BN (space group F-43m) by RPBE → lattice parameter a 3.643 angstrom [experiment: a = 3.615 Å (zinc blende, high-pressure form)]
TiO2 with a rutile-type crystal structure, (110) film strained 50% of the way to the lattice of IrO2, space group Cmm2, the ideal rutile cell's axes a ≤ b by LDA (remark: not checked against measurements) → lattice parameter a 4.499 angstrom, b lattice parameter 4.499 angstrom, unit-cell dimension c 3.029 angstrom, formula-unit volume 30.66 Å^3, maximum deviation from 90° of the angles between lattice vectors 0.1 deg
rock-salt Al0.67Sc0.33N doped with 12.5 at.% In (cation basis), zero external stress, random alloy modelled by one Al26Sc16In6N48 SQS by r2SCAN+rVV10 (remark: not checked against measurements) → lattice parameter a 4.297 angstrom
superlattice of alternating rutile TiO2 and SiO2 layers in the (101) orientation, alternating 1 and 3 cation layers, zero stress, space group P21, axes of the ideal rutile cell by r2SCAN+rVV10 (remark: not checked against measurements) → lattice parameter a 4.253 angstrom, b lattice parameter 4.272 angstrom, unit-cell dimension c 2.764 angstrom, formula-unit volume 25.11 Å^3, maximum deviation from 90° of the angles between lattice vectors 0.5 deg
Sc-substituted wurtzite AlN (50% cation-site substitution), (0001)-oriented film at 0% biaxial strain, single Al24Sc24N48 special quasirandom structure by r²SCAN (remark: not checked against measurements) → lattice parameter a 3.377 angstrom, cell length c 4.880 angstrom
Mg+Hf co-substituted rocksalt Al0.67Sc0.33N (cation-site fractions: 8.33% Mg, 8.33% Hf), zero external stress, random alloy modelled by one Al24Sc16Hf4Mg4N48 SQS by r2SCAN+rVV10 (remark: not checked against measurements) → lattice parameter a 4.284 angstrom
layered hexagonal (held flat) ZnO with Mg on 33.3% of the cation sites, clamped to the wurtzite phase's (0001) plane at -1% biaxial strain, one quasi-random Zn32Mg16O48 cell by GGA-PBEsol (remark: not checked against measurements) → lattice parameter a 3.212 angstrom, cell length c 4.841 angstrom
Al-doped polar orthorhombic HfO2 (Pca2₁) with Al on 12.5% of cation sites and charge-compensating vacancies on 3.12% of O sites, (001)-oriented film at 0% biaxial strain, single Hf28Al4O62 special quasirandom structure by r²SCAN (remark: not checked against measurements; a more distorted form of the stress-free polar phase is lower) → lattice parameter a 5.278 angstrom, unit-cell parameter b 4.982 angstrom, cell length c 5.047 angstrom
InTaS2 (space group P63/mmc) by r²SCAN (remark: without dispersion, so weakly bound layers or chains may lie too far apart) → lattice parameter a 3.332 angstrom, cell length c 17.121 angstrom
Zn+Ti co-substituted rocksalt AlN (cation-site fractions: 8.33% Zn, 8.33% Ti), zero external stress, random alloy modelled by one Al40Zn4Ti4N48 SQS by LDA (remark: not checked against measurements) → lattice parameter a 4.053 angstrom
a (001) superlattice of rock-salt SrO and BaO, 1 and 1 cation planes in turn, stress-free, space group P4/mmm, pseudocubic axes a ≤ b by r2SCAN+rVV10 (remark: not checked against measurements; its symmetry isn't settled) → lattice parameter a 5.353 angstrom, b lattice parameter 5.353 angstrom, unit-cell dimension c 5.349 angstrom, formula-unit volume 38.32 Å^3
Er-doped polar orthorhombic ZrO2 (Pca2₁) with Er on 6.25% of cation sites and charge-compensating vacancies on 1.56% of O sites, (111)-oriented film at +2% biaxial strain, single Zr30Er2O63 special quasirandom structure by r2SCAN+rVV10 (remark: not checked against measurements) → lattice parameter a 5.319 angstrom, unit-cell parameter b 5.117 angstrom, cell length c 5.142 angstrom
wurtzite AlN co-doped with Li (4.17% of cation sites) and P (4.17% of cation sites), zero external stress, random alloy modelled by one Al44Li2P2N48 SQS by LDA (remark: not checked against measurements) → lattice parameter a 3.083 angstrom, cell length c 4.935 angstrom
wurtzite AlN with C on 4.17% of the anion sites and O on 4.17% of the anion sites, stress-free, Al48C2N44O2 cell by HSE (remark: not checked against measurements) → lattice parameter a 3.112 angstrom, cell length c 4.973 angstrom
indium-doped zinc blende AlN, 33.3 at.% on the cation sublattice, zero external stress, random alloy modelled by one Al32In16N48 SQS by GGA-PBEsol (remark: not checked against measurements) → lattice parameter a 4.572 angstrom
orthorhombic Pca21 ZrO2 in which Ce occupies 12.5% of the cation sites as a cluster of neighbouring dopants, Zr28Ce4O64 supercell, cell shape and volume relaxed to zero stress by HSE (remark: not checked against measurements) → lattice parameter a 5.303 angstrom, unit-cell parameter b 5.107 angstrom, cell length c 5.137 angstrom
Ge-substituted anatase TiO2 (1 Ge on Ti sites per 16 formula units), unstressed P-4m2 structure, a ≤ b in the ideal anatase setting by LDA (remark: not checked against measurements) → lattice parameter a 3.733 angstrom, b lattice parameter 3.733 angstrom, unit-cell dimension c 9.479 angstrom, formula-unit volume 33.03 Å^3
perovskite SrTiO3 with 1 Hf for Ti in 4 formula units, (001) film clamped to the lattice of SrMoO3, space group P1, pseudocubic axes a ≤ b by LDA (remark: not checked against measurements; for one orientation of the dopants) → lattice parameter a 3.919 angstrom, b lattice parameter 3.919 angstrom, unit-cell dimension c 3.910 angstrom, formula-unit volume 60.05 Å^3, mean octahedron–anion–octahedron bond angle 165.5 deg, maximum deviation from 90° of the angles between lattice vectors 0.2 deg
layered Ruddlesden-Popper perovskite Ca3Zr2O7, (001) film at 0% biaxial strain, space group Cmc21, the ideal Ruddlesden-Popper cell's axes a ≤ b by GGA-PBEsol (remark: not checked against measurements) → lattice parameter a 4.023 angstrom, b lattice parameter 4.023 angstrom, unit-cell dimension c 19.708 angstrom, formula-unit volume 159.45 Å^3, mean octahedron–anion–octahedron bond angle 146.0 deg
In-substituted wurtzite Al0.67Sc0.33N (4.17% cation-site substitution), zero external stress, random alloy modelled by one Al30Sc16In2N48 SQS by GGA-PBEsol (remark: not checked against measurements) → lattice parameter a 3.283 angstrom, cell length c 5.014 angstrom
HfO2:Zr (Pca2₁, Zr on 50% of cation sites), zero external stress, random alloy modelled by one Hf16Zr16O64 SQS by HSE → lattice parameter a 5.256 angstrom, unit-cell parameter b 5.046 angstrom, cell length c 5.072 angstrom
KRh2P2 (space group I4/mmm) by r²SCAN → lattice parameter a 3.902 angstrom, cell length c 13.152 angstrom [experiment: a = 3.884, c = 12.986 Å (diffraction)]
polar orthorhombic (Pca21) Hf0.5Zr0.5O2 with Y on 12.5% of the cation sites and compensating vacancies on 3.12% of the O sites, (001) film at 0% biaxial strain, one quasi-random Hf14Zr14Y4O62 cell by r²SCAN (remark: not checked against measurements) → lattice parameter a 5.273 angstrom, unit-cell parameter b 5.090 angstrom, cell length c 5.141 angstrom
planar-constrained hexagonal h-AlN with 27.1% of the cations replaced by Sc, epitaxially strained to the (0001) plane of the wurtzite phase at +1% biaxial strain, single Al35Sc13N48 SQS by r²SCAN (remark: not checked against measurements) → lattice parameter a 3.264 angstrom, cell length c 4.438 angstrom
Lu-substituted wurtzite GaN (8.33% cation-site substitution), (0001)-oriented film at -3% biaxial strain, single Ga44Lu4N48 special quasirandom structure by LDA (remark: not checked against measurements) → lattice parameter a 3.099 angstrom, cell length c 5.269 angstrom
Ca-substituted perovskite SrTiO3 (6 Ca on Sr sites per 8 formula units), one quasirandom cell at its zero-stress lattice parameters, P42mc space group, pseudocubic axes ordered a ≤ b ≤ c by GGA-PBEsol (remark: not checked against measurements) → lattice parameter a 3.816 angstrom, b lattice parameter 3.816 angstrom, unit-cell dimension c 3.880 angstrom, formula-unit volume 56.49 Å^3
zirconium-doped, cation-deficient Al0.75Sc0.25N, hexagonal BN-like polymorph with planarity enforced, 6.25% dopant and 2.08% compensating vacancies on cation sites, zero external stress, random alloy modelled by one Al32Sc12Zr3N48 SQS by GGA-PBEsol (remark: not checked against measurements) → lattice parameter a 3.432 angstrom, cell length c 4.292 angstrom
perovskite-structured LaInO3, Pnma, stress-free, axes apc ≤ bpc ≤ cpc by r2SCAN+rVV10 → lattice parameter a 4.110 angstrom, b lattice parameter 4.121 angstrom, unit-cell dimension c 4.121 angstrom, formula-unit volume 69.76 Å^3
planar-constrained hexagonal h-Al0.75Sc0.25N with 8.33% of the cations replaced by Ga, epitaxially strained to the (0001) plane of the wurtzite phase at -2% biaxial strain, single Al32Sc12Ga4N48 SQS by LDA (remark: not checked against measurements) → lattice parameter a 3.140 angstrom, cell length c 4.543 angstrom
polar orthorhombic (Pca21) HfO2 with Sr on 3.12% of the cation sites and compensating vacancies on 1.56% of the O sites, (111) film at -3% biaxial strain, one quasi-random Hf31SrO63 cell by r²SCAN (remark: not checked against measurements) → lattice parameter a 5.191 angstrom, unit-cell parameter b 4.983 angstrom, cell length c 5.035 angstrom
Yb-doped polar orthorhombic Hf0.5Zr0.5O2 (Pca2₁) with Yb on 12.5% of cation sites and charge-compensating vacancies on 3.12% of O sites, zero external stress, random alloy modelled by one Hf14Zr14Yb4O62 SQS by r²SCAN (remark: not checked against measurements) → lattice parameter a 5.263 angstrom, unit-cell parameter b 5.081 angstrom, cell length c 5.129 angstrom
SrTiO3-based perovskite alloy with 1 Sc on the Ti sublattice and 1 F on the O sublattice per 4 formula units, lowest-energy configuration found, zero stress, space group P1, pseudocubic axes with a ≤ b ≤ c by GGA-PBEsol (remark: not checked against measurements) → lattice parameter a 3.890 angstrom, b lattice parameter 3.947 angstrom, unit-cell dimension c 3.962 angstrom, formula-unit volume 60.85 Å^3, mean octahedron–anion–octahedron bond angle 166.8 deg, maximum deviation from 90° of the angles between lattice vectors 0.1 deg